DFT results

| formula | space group | system | theory | remark | calculated electronic band gap [eV] | measured |
|---|---|---|---|---|---|---|
| Hg₇Cu₁₆Ge₉S₃₂ | Cm, #8 | without spin polarization | r2SCANh | - | 1.2 | - |
| SnHgCu₂Se₂S₂ | C2, #5 | - | r2SCAN+rVV10 | - | 0.0 | - |
| AgYTe₂ | P-42₁m, #113 | - | DD-r2SCANH with spin-orbit coupling | - | 1.6 | - |
| Mo₃La₂O₁₂ | C2/c, #15 | - | HSE | - | 5.1 | band gap = 3.6 eV (crystalline Mo3La2O12 with isolated MoO4 tetrahedra, powder, diffuse reflectance) |
| V₄Mg₃YO₁₂ | P1, #1 | - | r²SCAN | - | 0.3 | - |
| Hf₇ScB₁₆ | P6/mmm, #191 | without spin polarization | r²SCAN | - | 0.0 | - |
| Mg₂Ge₃O₈ | P6₃mc, #186 | - | HSE | - | 4.8 | - |
| wurtzite ZnS | P6₃mc, #186 | - | r²SCAN | - | 2.8 | band gap = 3.91 eV (2H, 2 K, gap at Gamma) |
| GeSi₂Se₆ | Ibam, #72 | - | DD-RSH-CAM with spin-orbit coupling | - | 2.9 | - |
| alpha-Ca₃N₂ | - | - | HSE | - | 2.0 | band gap = 1.55 eV (α, anti-bixbyite) |
| Bi₃SbO₇ | P-1, #2 | - | DD-RSH-CAM with spin-orbit coupling | - | 3.9 | band gap = 2.71 eV (powder, UV-vis diffuse reflectance) |
| WErB₄ | Pbam, #55 | - | HSE | 4f levels left out | 0.4 | - |
| orthorhombic perovskite TmLaO₃ | - | - | HSE | 4f levels left out | 6.5 | - |
| Ti₃Bi₂Sm₂O₁₂ | I4/mmm, #139 | - | HSE | 4f levels left out | 3.6 | - |
| PtSnTe | P213 | - | HSE06 with spin-orbit coupling | - | 0.3 | - |
| 3R-MoSe₂ | - | - | r²SCAN | - | 1.2 | MoSe2 (R3m): optical gap = 1.54 eV (nanostructure, 1 layer, photoluminescence) |
| HgRb₃I₅ | I4/mcm, #140 | - | HSEsol | - | 3.0 | - |
| Ta₈OsGa₇F₄₈ | P1, #1 | - | r²SCAN | - | 1.8 | - |
| HgCu₂SiTe₂Se₂ | C2, #5 | - | HSE06 with spin-orbit coupling | - | 0.7 | - |
| CdPb₂TeO₆ | P2₁/c, #14 | - | HSE | - | 3.2 | - |
| gamma-Sr₂GeSe₄ | - | - | HSE | - | 2.8 | band gap = 2.0 eV (optical) |
| Zr₄CN | Imma, #74 | - | GGA-PBEsol | - | 0.0 | - |
| WCaSrBaO₆ | Cm, #8 | - | HSE | - | 4.5 | - |
| TiSc₃O | Pm-3m, #221 | without spin polarization | r2SCAN+rVV10 | - | 0.0 | - |